{"formula": "Ti3Mg5", "sg": "Pmmm", "xc": "r2SCAN meta-GGA", "magnetization M [μB per atom]": 0.4}
{"formula": "MoSe2", "sg": "Pa-3", "xc": "HISS", "magnetization M [μB per atom]": 0.7}
{"formula": "CoPtGe", "sg": "F-43m", "case": "on the lattice of RhPtGe", "xc": "optB86b-vdW", "remark": "doubtful", "magnetization M [μB per atom]": 0.0}
{"formula": "hexagonal Gd2Cu2GeSn", "sg": "#187", "xc": "r2SCAN meta-GGA", "magnetization M [μB per atom]": 2.4}
{"formula": "VW3Se7Te", "sg": "P3m1", "xc": "r2SCAN+SOC", "magnetization M [μB per atom]": 0.1}
{"formula": "VSnSSe3", "sg": "Cm", "case": "on the lattice of ZrSnSSe3", "xc": "HSE06+D3(BJ)", "magnetization M [μB per atom]": 0.2}
{"formula": "cubic Cs2KCuF6", "sg": "#225", "xc": "GGA-PBEsol", "magnetization M [μB per atom]": 0.2}
{"formula": "tetragonal BaCoNiP2", "sg": "#119", "xc": "rev-vdW-DF2+SOC", "magnetization M [μB per atom]": 0.1}
{"formula": "trigonal Ni9In2Sb", "sg": "#164", "xc": "HSE06 hybrid DFT", "remark": "doubtful: the cell isn't fully relaxed", "magnetization M [μB per atom]": 0.4}
{"formula": "rhombohedral Ni2Ag3", "sg": "#166", "xc": "PBEsol+SOC", "remark": "doubtful", "magnetization M [μB per atom]": 0.1}
{"formula": "ErMnNi4", "sg": "F-43m", "xc": "BLYP+U", "magnetization M [μB per atom]": 1.4}
{"formula": "rhombohedral Ca2Co3Au", "sg": "#166", "xc": "HISS", "magnetization M [μB per atom]": 0.8}
{"formula": "rhombohedral SrVF6", "sg": "#166", "xc": "AM05+SOC", "magnetization M [μB per atom]": 0.1}
{"formula": "trigonal ZrVS3Se", "sg": "#156", "case": "with the lattice vectors of ZrSnS3Se", "xc": "rVV10", "magnetization M [μB per atom]": 0.2}
{"formula": "tetragonal Co3CuAl2", "sg": "#99", "case": "biaxially strained by +1.5% in the (001) plane", "xc": "PBEsol+SOC", "magnetization M [μB per atom]": 0.4}
{"formula": "trigonal Nb2Mo2Se5Te3", "sg": "#156", "xc": "DFT-LDA", "magnetization M [μB per atom]": 0.0}
{"formula": "orthorhombic Mn2Co3Tl", "sg": "#65", "xc": "r2SCAN meta-GGA", "magnetization M [μB per atom]": 1.9}
{"formula": "CaRuO4", "sg": "I41/a", "case": "+1% biaxial strain in the (001) plane", "xc": "mTASK", "magnetization M [μB per atom]": 0.0}
{"formula": "Fe4Ir", "sg": "I4/m", "case": "+3% uniaxial strain along [110], other dimensions held", "xc": "r2SCAN meta-GGA", "magnetization M [μB per atom]": 2.4}
{"formula": "monoclinic CaCoS2O8", "sg": "#12", "xc": "HISS", "magnetization M [μB per atom]": 0.2}
{"formula": "Ta2FeZn3", "sg": "R-3m", "case": "on the lattice of Zr2FeZn3", "xc": "r2SCAN meta-GGA", "magnetization M [μB per atom]": 0.0}
{"formula": "trigonal InMnGaF6", "sg": "#149", "case": "under biaxial strain of +3% in the (0001) plane, other dimensions fixed", "xc": "mTASK", "magnetization M [μB per atom]": 0.6}
{"formula": "D019 Fe3Sn", "case": "uniaxially strained by +1% along [1-100]", "observed": "unstrained Fe3Sn (P63/mmc): saturation moment per atom = 1.7 μB (single crystal, 2 K, SQUID magnetometry)", "xc": "BLYP", "magnetization M [μB per atom]": 1.8}
{"formula": "trigonal BaFeRuO6", "sg": "#149", "xc": "MGGAC", "magnetization M [μB per atom]": 0.7}
{"formula": "orthorhombic Y2MnRe3Al4C2", "sg": "#69", "xc": "GGA-PBEsol", "magnetization M [μB per atom]": 0.1}
{"formula": "trigonal Ti2Ru", "sg": "#164", "xc": "r2SCAN+rVV10", "magnetization M [μB per atom]": 0.4}
{"formula": "FeIr3", "sg": "P4/mmm", "xc": "PBEsol+SOC", "magnetization M [μB per atom]": 0.0}
{"formula": "tetragonal KBaAgVSe4", "sg": "#82", "xc": "MGGAC", "magnetization M [μB per atom]": 0.1}
{"formula": "orthorhombic CoPdNi4", "sg": "#65", "case": "biaxially strained by +0.75% in the (001) plane", "xc": "HISS", "remark": "doubtful: it relaxed to a cell whose proportions differ from the given one's by over 8%", "magnetization M [μB per atom]": 1.0}
{"formula": "cubic NdNi4Cd", "sg": "#216", "xc": "LDA+U", "magnetization M [μB per atom]": 0.5}
{"formula": "cubic CoNi7", "sg": "#225", "xc": "HISS", "magnetization M [μB per atom]": 1.0}
{"formula": "trigonal MoRuIrO6", "sg": "#156", "case": "biaxially strained by +1% in the (0001) plane", "xc": "HSE06 hybrid DFT", "magnetization M [μB per atom]": 0.2}